r²SCAN+rVV10 run on Tl3SbS3 (R3m) finished: E_form = -0.3 eV per atom
r²SCAN run on GaSm (Cmcm) finished: E_form = -0.7 eV per atom
r²SCAN run on cesium tetrabromocadmate (I4/mmm) finished: E_form = -1.7 eV per atom
r²SCAN+rVV10 run on Ca3AsN (Pnma) finished: E_form = -1.3 eV per atom
r²SCAN+rVV10 run on TlLuS2 (R-3m) finished: E_form = -1.7 eV per atom
r²SCAN run on Ti2YSr3O8 (P4mm) finished: E_form = -3.3 eV per atom
GGA-PBE run on Li2MgPb (Fm-3m) finished: E_form = -0.3 eV per atom
GGA-PBEsol run on SnLi4 (R-3m) finished: E_form = -0.4 eV per atom
r²SCAN+U+rVV10 run on Co2IBr2Cl (P2221) finished: E_form = -0.6 eV per atom
r²SCAN run on InCuPd2 (Pmmn) finished: E_form = -0.4 eV per atom
GGA-PBE run on Co3FeZr2 (P63/mmc) finished: E_form = -0.3 eV per atom
r²SCAN run on CdNa2O2 (P212121) finished: E_form = -1.3 eV per atom
r²SCAN+rVV10 run on Tl5Rb2Br7 (Immm) finished: E_form = -1.2 eV per atom
rev-vdW-DF2 run on rubidium perchlorate (I-42m) finished: E_form = -0.7 eV per atom; vs observed: RbClO4 (Pnma): formation enthalpy = -437.2 kJ/mol (298.15 K, evaluated thermochemical table)
r²SCAN+U run on CoSrF6 (R-3) finished: E_form = -2.7 eV per atom
r²SCAN run on Lu2NiBC2 (P4/nmm) finished: E_form = -0.5 eV per atom
r²SCAN run on B33 nitinol (Cmcm) finished: E_form = -0.4 eV per atom; vs observed: TiNi (phase not stated): formation enthalpy = -67.8 kJ/mol, or -0.35135 eV/atom (298 K)
r²SCAN run on CdNi2Mg5Sm2 (C2/m) finished: E_form = -0.2 eV per atom
r²SCAN+rVV10 run on Zn8Ir4Sr3 (I4/mmm) finished: E_form = -0.3 eV per atom
r²SCAN+U run on UPaRaO6 (P4/nmm) finished: E_form = -3.6 eV per atom
r²SCAN run on PbRh (P63/mmc) finished: E_form = -0.1 eV per atom; vs observed: PbRh (P6/mmm): formation enthalpy = -33 kJ/mol (high-temperature direct synthesis calorimetry)
r²SCAN+D4 run on S2O7I3Cl3 (P1) finished: E_form = -0.7 eV per atom
r²SCAN run on K2Cl2O6 (P21/m) finished: E_form = -0.8 eV per atom; vs observed: KClO3 (monoclinic, P21/m): formation enthalpy = -93.5 kcal/mol (298 K)
r²SCAN+U+rVV10 run on WMoCl6 (P312) finished: E_form = -1.2 eV per atom